GGA-PBEsol run on hexagonal chromium disilicide, at a pressure of 10 GPa finished: lowest optical-branch frequency at the BZ center (negative for an imaginary mode) = 210.4 cm⁻¹, average lattice thermal conductivity at 300 K = 32.82 W/(m K), lattice thermal conductivity perpendicular to the c axis at 300 K = 30.23 W/(m K), c-axis lattice thermal conductivity at 300 K = 38.00 W/(m K), isotropic average of the lattice thermal conductivity tensor at 300 K in the absence of isotopic disorder = 34.95 W/(m K) [lab value: CrSi2 (P6222) at ambient pressure: thermal conductivity = 6.28 W/(m K), thermal conductivity = 10.5 W/(m K) (single crystal, in the basal plane, 300 K, less the electrons' part), thermal conductivity = 14.5 W/(m K) (single crystal, along c, 300 K, less the electrons' part)]
CHGNet 0.3.0 (machine-learned potential) run on β-magnesium silver antimonide, +2.25% biaxial strain parallel to (100), zero out-of-plane strain finished: lowest optical-branch frequency at the BZ center (negative for an imaginary mode) = 33.40 cm⁻¹
GGA-PBEsol run on ordered SrSe0.75Te0.25 (I4/mmm), fixed Ba4Se3Te cell finished: lowest optical-branch frequency at the BZ center (negative for an imaginary mode) = 56.32 cm⁻¹, mean clamped-ion dielectric constant = 5.287, mean long-wavelength refractive index = 2.299, birefringence (ne − no) = -0.001
HSE06 run on Mn2RuC6N6 (P-31m) (remark: not the ground state) finished: lowest optical-branch frequency at the BZ center (negative for an imaginary mode) = 116.0 cm⁻¹
MACE-MPA-0 (machine-learned potential) run on Ga3 Ge2 Sc3 Zn1 (P-62m) finished: lowest optical-branch frequency at the BZ center (negative for an imaginary mode) = 77.86 cm⁻¹
PET-OMAD-S (machine-learned potential) run on Si2GeSn (P3m1) finished: lowest optical-branch frequency at the BZ center (negative for an imaginary mode) = 30.41 cm⁻¹
GGA-PBEsol run on As1 Bi1 Ca1 O6 (P312), +0.5% isotropic strain within the (11-20) plane finished: lowest optical-branch frequency at the BZ center (negative for an imaginary mode) = 103.6 cm⁻¹, mean clamped-ion dielectric constant = 4.369, mean long-wavelength refractive index = 2.090
r²SCAN run on Ag1 F5 K1 O1 Rb1 Ti1 (Imm2) finished: lowest optical-branch frequency at the BZ center (negative for an imaginary mode) = -57.62 cm⁻¹
GGA-PBEsol run on zinc blende beryllium sulfide (F-43m), -1% isotropic strain within the (111) plane finished: lowest optical-branch frequency at the BZ center (negative for an imaginary mode) = 581.6 cm⁻¹, average lattice thermal conductivity at 300 K = 200.4 W/(m K), lattice thermal conductivity perpendicular to the c axis at 300 K = 200.8 W/(m K), c-axis lattice thermal conductivity at 300 K = 199.6 W/(m K), isotropic average of the lattice thermal conductivity tensor at 300 K in the absence of isotopic disorder = 225.0 W/(m K)
PET-OMat-S+D3(BJ) (machine-learned potential) run on I6 V1 Zr1 (P-31m) (remark: not the ground state) finished: lowest optical-branch frequency at the BZ center (negative for an imaginary mode) = 53.61 cm⁻¹
GGA-PBEsol run on Sn8Si7C (R3m) finished: lowest optical-branch frequency at the BZ center (negative for an imaginary mode) = 25.39 cm⁻¹
PET-MAD-S 1.6 (machine-learned potential) run on Sr6SnS8 (Fm-3m) finished: lowest optical-branch frequency at the BZ center (negative for an imaginary mode) = 77.15 cm⁻¹
GGA-PBEsol run on Li1 Ti1 (P4/nmm) finished: lowest optical-branch frequency at the BZ center (negative for an imaginary mode) = 130.8 cm⁻¹
vdW-DF-cx run on Cs1 Na1 Se1 (P-6m2) finished: lowest optical-branch frequency at the BZ center (negative for an imaginary mode) = 56.26 cm⁻¹
GGA-PBEsol run on chalcopyrite silver gallium sulfide, uniaxial strain ε = +1.5% along [001] finished: lowest optical-branch frequency at the BZ center (negative for an imaginary mode) = 36.50 cm⁻¹
GGA-PBEsol run on Hf1 Mg2 N4 Ta1 (P2/m) finished: lowest optical-branch frequency at the BZ center (negative for an imaginary mode) = 112.4 cm⁻¹
GGA-PBEsol run on Ga7Sb5As2 (R3m), at 2 GPa finished: lowest optical-branch frequency at the BZ center (negative for an imaginary mode) = 26.94 cm⁻¹
SevenNet-0 (machine-learned potential) run on Ag1 Cs1 I2 (P4/nmm) finished: lowest optical-branch frequency at the BZ center (negative for an imaginary mode) = 14.36 cm⁻¹
r²SCAN run on α-gallium oxide (R-3c), uniaxial strain ε = +1.5% along [1-100] finished: lowest optical-branch frequency at the BZ center (negative for an imaginary mode) = 155.2 cm⁻¹, mean clamped-ion dielectric constant = 4.028, mean long-wavelength refractive index = 2.007 [lab value: Ga2O3 (R-3c): refractive index = 2.01 (film, 269 nm, at 633 nm, spectroscopic ellipsometry); unstrained Ga2O3 (α, corundum, R-3c): electronic permittivity = 3.69]
HISS run on ordered Ge0.5Si2.5C (Pmm2), uniaxial strain ε = +3.6% along [100] finished: lowest optical-branch frequency at the BZ center (negative for an imaginary mode) = 118.5 cm⁻¹
GGA-PBEsol run on ordered CdSe0.4Te0.6 (I-4m2) finished: lowest optical-branch frequency at the BZ center (negative for an imaginary mode) = 28.92 cm⁻¹, average lattice thermal conductivity at 300 K = 3.771 W/(m K), lattice thermal conductivity perpendicular to the c axis at 300 K = 4.074 W/(m K), isotropic average of the lattice thermal conductivity tensor at 300 K in the absence of isotopic disorder = 3.814 W/(m K)
SevenNet-0 (machine-learned potential) run on As1 S2 Sc3 (Immm) finished: lowest optical-branch frequency at the BZ center (negative for an imaginary mode) = 95.31 cm⁻¹
GGA-PBEsol run on CsRb4Cl5 (Immm) finished: lowest optical-branch frequency at the BZ center (negative for an imaginary mode) = 35.05 cm⁻¹, mean clamped-ion dielectric constant = 2.416, mean long-wavelength refractive index = 1.554
PET-OMat-S (machine-learned potential) run on Au1 In1 Sn1 Zr1 (Pmmm) finished: lowest optical-branch frequency at the BZ center (negative for an imaginary mode) = 54.67 cm⁻¹
r²SCAN run on ordered Zr0.5Hf0.5GeO4 (Immm), at a pressure of 5 GPa finished: lowest optical-branch frequency at the BZ center (negative for an imaginary mode) = -49.15 cm⁻¹
GGA-PBEsol run on Al1 N7 Sc5 Y1 (R3m) finished: lowest optical-branch frequency at the BZ center (negative for an imaginary mode) = 86.94 cm⁻¹
GGA-PBEsol run on Ba1 Cu1 Ga1 Pd1 (R3m) finished: lowest optical-branch frequency at the BZ center (negative for an imaginary mode) = 48.18 cm⁻¹
GGA-PBEsol run on Ba1 F6 W1 (Fm-3m), uniaxial strain ε = -1% along [001] finished: lowest optical-branch frequency at the BZ center (negative for an imaginary mode) = -37.59 cm⁻¹
r²SCAN run on Cs1 Ge2 K1 Pd1 (P-6m2), +1% isotropic strain within the (10-10) plane finished: lowest optical-branch frequency at the BZ center (negative for an imaginary mode) = 22.77 cm⁻¹
PET-OMat-S (machine-learned potential) run on Al1 Cu1 Rh2 (Fm-3m) finished: lowest optical-branch frequency at the BZ center (negative for an imaginary mode) = 168.4 cm⁻¹
rev-vdW-DF2 run on Al1 S1 Si1 (R-3m), at a pressure of 2 GPa finished: lowest optical-branch frequency at the BZ center (negative for an imaginary mode) = 79.18 cm⁻¹, average lattice thermal conductivity at 300 K = 23.72 W/(m K), lattice thermal conductivity perpendicular to the c axis at 300 K = 32.14 W/(m K), c-axis lattice thermal conductivity at 300 K = 6.874 W/(m K), isotropic average of the lattice thermal conductivity tensor at 300 K in the absence of isotopic disorder = 24.17 W/(m K)
GGA-PBEsol run on MoAs2 (C2/m) finished: lowest optical-branch frequency at the BZ center (negative for an imaginary mode) = 138.7 cm⁻¹